Bi$_{4}$GeTe$_{7}$ [P$\bar{3}$m1, trigonal]; r2SCANh; lattice constant a 4.366 Å; c-axis length 25.223 Å; vs measured: a = 4.36, c = 23.92 Å (powder XRD)
CdSiP$_{2}$ chalcopyrite; r2SCAN+D3; rigidity modulus μ of the isotropic aggregate 42.7 GPa; polycrystalline Young's modulus E 110 GPa; isotropic Poisson's ratio 0.287; elastic stiffness coefficient c$_{11}$ 130 GPa; elastic stiffness coefficient c$_{12}$ 61.8 GPa; elastic stiffness coefficient c$_{13}$ 69.9 GPa